How well do first-principles methods describe Pt3Al (P4/mbm)?

Lattice constant a
- lab: 5.465 Å (GaPt3 type, powder XRD with LaB6 standard)
- calculated, DFT (PBEsol): 5.452 Å
- calculated, DFT (r2SCAN): 5.473 Å

Formation energy
- lab: -280 kJ/mol, or -0.7255 eV/atom (formation enthalpy, quoted from the de Boer 1988 and Pretorius 1991 compilations)
- calculated, TM: -0.676 eV/atom
- calculated, DFT (PBEsol): -0.717 eV/atom
- calculated, DFT (r2SCAN): -0.737 eV/atom
- calculated, PET-OMat-S (machine-learned potential): -0.704 eV/atom

Lattice constant c
- lab: 7.804 Å (GaPt3 type, powder XRD with LaB6 standard)
- calculated, DFT (PBEsol): 7.832 Å
- calculated, DFT (r2SCAN): 7.875 Å